Simulation summary

Task: estimate the PBE result for hafnium(IV) silicate [P6$_{3}$mc].
Answer: V/N 23 Å^3/atom
In experiments on HfSiO4 (I41/amd), the volume is 10.73 Å³/atom (diffraction).